Simulation summary

According to MACE-MPA-0 (machine-learned potential), TiTaFeCo in No. 216 (-3% biaxial strain parallel to (001)) has a mean atomic volume of 14 Å3/atom.
At the r²SCAN level, Sr₂Ni₃Sb₄ in No. 115 shows a mean atomic volume of 23 Å3/atom.
According to MACE-MPA-0+D3(BJ) (machine-learned potential), wurtz-stannite Cu₂CdSiSe₄ has a mean atomic volume of 22 Å3/atom.
According to PBEsol, Mg₂Ni₃Si Laves phase (-3% uniaxial deformation along [0001]) has a mean atomic volume of 13 Å3/atom.
According to PET-OMAD-S (machine-learned potential), CuCdHgGaS₄ in No. 82 has a mean atomic volume of 21 Å3/atom.
At the rVV10 level, carbonyl sulphide in No. 160 (at a pressure of 2 GPa) shows a mean atomic volume of 17 Å3/atom.
According to SevenNet-l3i5 (machine-learned potential), yttrium monoselenide in No. 216 has a mean atomic volume of 33 Å3/atom. When YSe (Fm-3m) is measured, the volume is 23.19 Å³/atom (diffraction).
At the SevenNet-l3i5 (machine-learned potential) level, HfTiCoIn in No. 99 (+1% uniaxial deformation along [110]) shows a mean atomic volume of 18 Å3/atom.
According to r²SCAN, Co₄Mn₃Fe in No. 229 has a mean atomic volume of 11 Å3/atom.
According to r²SCAN, Tc₃Si₂Te₆ in No. 163 has a mean atomic volume of 24 Å3/atom.
At the LDA level, Ga₅Al₂P₃Sb₄ in No. 160 shows a mean atomic volume of 24 Å3/atom.
At the HSE06 level, CuSiSbS in No. 160 shows a mean atomic volume of 22 Å3/atom.
According to SevenNet-0 (machine-learned potential), zinc tin trioxide in No. 38 has a mean atomic volume of 17 Å3/atom.
At the r²SCAN level, Ag₈Zr in No. 139 shows a mean atomic volume of 18 Å3/atom.
According to r²SCAN, Ru3Ge in P63/mmc has a mean atomic volume of 14 Å3/atom.
According to HSE06, SrHfN₂O₈ in No. 147 has a mean atomic volume of 12 Å3/atom.
According to N12, Co7Ni3 in C2/m has a mean atomic volume of 10 Å3/atom.
According to r²SCAN, Al₃Sc₂In₂N₇ in No. 139 (+1.5% biaxial strain parallel to (001)) has a mean atomic volume of 11 Å3/atom.
According to PET-OMat-S (machine-learned potential), Co₅Ti₆ in No. 71 has a mean atomic volume of 14 Å3/atom.
At the PBEsol level, Na2TlPS4 in I-42m shows a mean atomic volume of 24 Å3/atom.
At the LDA level, Cu₅RuAl₆ in No. 65 shows a mean atomic volume of 13 Å3/atom.
According to PBEsol, niobium(II) sulfide in No. 194 (wurtzite starting geometry) has a mean atomic volume of 18 Å3/atom. In experiments on NbS (P-6m2), the volume is 15.55 Å³/atom (diffraction).
According to HSE06+D3, C₆Al₂Cl₁₀N₂S₄ in No. 2 (-1% uniaxial deformation along [001]) has a mean atomic volume of 23 Å3/atom. Measurements on unstrained C6Al2Cl10N2S4 (P-1) find a volume of 22.63 Å³/atom (293 K, diffraction).
According to PBEsol, Cr₄Zn₂CP in No. 164 has a mean atomic volume of 11 Å3/atom.